Calculated properties

1. MgZn2Se3 (space group P63mc): BLYP+SOC electron effective mass 0.12 electron masses
2. ordered Sn0.5Ge0.5S2 (space group I-4), (100)-plane biaxial strain: +1.5%: DFT (LDA) lowest optical phonon at the zone centre (negative if imaginary) 73.90 cm⁻¹
3. Ba2GaO3Cl (space group P4/nmm), on the lattice of Ba2InO3Cl: r²SCAN+D3(BJ) computed smallest direct gap 2.222 eV
4. sodium hydrosulfide (space group R3m): optPBE-vdW computed smallest direct gap 3.286 eV
5. ZrTa5Pt2 (space group P-4m2): LAK volume 18 Å³ per atom
6. ordered YGa1.5Al1.5 (space group Pmmm): DFT-PBEsol formation energy -0.5 eV per atom
7. aluminum phosphide (space group P42/mnm), biaxially strained by +3% in the (100) plane, cell otherwise fixed: PET-OMat-S+D3(BJ) (machine-learned potential) energy relative to the unstrained cell 21.21 meV/atom, mean in-plane stress, positive in tension 5.094 GPa
8. Ca4Pt (space group Pm-3m), keeping the Ca4Ni lattice: PET-OMat-S (machine-learned potential) lowest optical phonon at the zone centre (negative if imaginary) 57.94 cm⁻¹
9. MgCdZnS3 (space group Cm): DFT-PBEsol bulk modulus 65 GPa
10. La2AuZn (space group Pm): MACE-MPA-0 (machine-learned potential) (remark: doubtful) formation energy -0.5 eV per atom
11. MgLaCu2P2 (space group P-3m1): DFT-PBEsol elastic constant C33 100.1 GPa, elastic constant C44 29.78 GPa, Poisson's ratio (Hill average) 0.301, longitudinal speed of sound in a polycrystal 5.119 km/s, transverse speed of sound in a polycrystal 2.730 km/s, elastic Debye temperature 353.0 K
12. wurtzite cadmium oxide, (10-10)-plane biaxial strain: +1.5%: DFT (r2SCAN) (remark: doubtful: the gap is so narrow that the bands may be crossed or inverted) computed smallest direct gap 0.139 eV; vs experiment: CdO (Fm-3m): smallest direct gap 2.22 eV (polycrystal, optical, degenerate n-type, annealed at 800 C, Burstein-shifted, photocurrent spectroscopy)
13. ordered SnS0.25Se0.5Te0.25 (space group Cmmm): DFT (r2SCAN) formation energy -0.4 eV per atom
14. TaPd2P2 (space group P-3m1), keeping the ZrPd2P2 lattice: DFT (r2SCAN) mean distance to the nearest neighbour 2.424 Å, mean distance from the Ta site to its 6 nearest neighbours 2.675 Å
15. ordered HgSe0.125Te0.875 (space group P-42m): PET-MAD-S 1.6 (machine-learned potential) formation energy -0.2 eV per atom
16. strontium metasilicate (space group Pm-3m), +3% strain applied along the [110] axis: TM computed band gap 2.7 eV
17. RbY2InS4 (space group P-6m2), (11-20)-plane biaxial strain: -2%: DD-RSH-CAM computed smallest direct gap 3.230 eV
18. SrCuSF (space group P4/nmm): optB88-vdW volume 17 Å³ per atom; vs experiment: volume 16.94 Å³/atom (diffraction)
19. ordered LiMg0.5Cd0.5As (space group P-4m2): LAK volume 21 Å³ per atom
20. Zr2TaRu6Al3 (space group Cmmm): HSE12s density of states within about 0.4 eV of the Fermi level 0.279 states/eV per atom
21. Sr2ZnO2Br2 (space group C2/m), (100)-plane biaxial strain: -1%: hybrid DFT (HSE06) computed smallest direct gap 5.203 eV
22. MnZn3Te4 (space group P-42m), (110)-plane biaxial strain: -1.6%: hybrid DFT (HSE06) strain normal to the (110) plane 1.308 %
23. GeSnS2 (space group C2/m): PET-OMat-S (machine-learned potential) volume 23 Å³ per atom
24. ordered GaTe0.75Se0.25 (space group Pm), shear strain of +4.5% between the [100] and [010] directions: HSE06+D3(BJ) computed smallest direct gap 1.034 eV, energy relative to the unstrained cell 5.847 meV/atom, shear stress 1.509 GPa